DFT results

1. iron pyrite (FeS₂), P = 15 GPa: PBEsol (remark: without LO-TO splitting) highest optical phonon frequency at Γ 490 cm⁻¹ [experiment: FeS2 (pyrite, cubic, Pa-3) at ambient pressure: highest zone-centre phonon = 430 cm⁻¹ (single crystal, 300 K, micro-Raman)]
2. TaSi2 (Cmcm): r²SCAN (remark: without LO-TO splitting) highest optical phonon frequency at Γ 448 cm⁻¹
3. Ca2La4CoNi3 (Cm): PBEsol (remark: without LO-TO splitting) highest optical phonon frequency at Γ 171 cm⁻¹
4. Zr6NiGa2 (P-62m), at 6 GPa: HSE12s (remark: without LO-TO splitting) highest optical phonon frequency at Γ 240 cm⁻¹
5. tetragonal WRh₄ (#87): PBEsol (remark: without LO-TO splitting) highest optical phonon frequency at Γ 228 cm⁻¹
6. W3Mo3Pt2 (P-4m2): PET-OMat-S (machine-learned potential) (remark: without LO-TO splitting) highest optical phonon frequency at Γ 209 cm⁻¹
7. TaAu5 (C2/m): CHGNet 0.3.0 (machine-learned potential) (remark: doubtful: it relaxed to a cell whose proportions differ from the given one's by over 8%; without LO-TO splitting) highest optical phonon frequency at Γ 122 cm⁻¹
8. diamond-cubic Ge (Fd-3m), at 2 GPa: PBEsol (remark: without LO-TO splitting) highest optical phonon frequency at Γ 296 cm⁻¹ [experiment: Ge (diamond, Fd-3m) at ambient pressure: highest zone-centre phonon = 300.6 cm⁻¹ (Raman)]
9. tetragonal AgYSn₂ (#123), with the lattice vectors of MgYSn₂: PET-MAD-S 1.6 (machine-learned potential) (remark: without LO-TO splitting) highest optical phonon frequency at Γ 170 cm⁻¹
10. trigonal W₄Nb₂C₃Si₃ (#156): PBEsol (remark: without LO-TO splitting) highest optical phonon frequency at Γ 702 cm⁻¹
11. rhombohedral V₂Pd₂C (#166): HSE06 (remark: without LO-TO splitting) highest optical phonon frequency at Γ 732 cm⁻¹
12. PdAgO2 (Pmmm), -2% biaxial strain in the (001) plane: r²SCAN (remark: without LO-TO splitting) highest optical phonon frequency at Γ 543 cm⁻¹
13. In3AlAs2Sb2 (Cmm2), +1% uniaxial strain along [010], other dimensions held: HSE06 (remark: without LO-TO splitting) highest optical phonon frequency at Γ 309 cm⁻¹
14. hexagonal YMnPb (#194), with the lattice vectors of ScMnPb: MACE-MPA-0 (machine-learned potential) (remark: without LO-TO splitting) highest optical phonon frequency at Γ 193 cm⁻¹
15. monoclinic Ca₆SeSTe₄ (#12): PET-MAD-S 1.6 (machine-learned potential) (remark: without LO-TO splitting) highest optical phonon frequency at Γ 248 cm⁻¹
16. Ag2SnTe3 (Imm2): PET-OMat-S (machine-learned potential) (remark: without LO-TO splitting) highest optical phonon frequency at Γ 174 cm⁻¹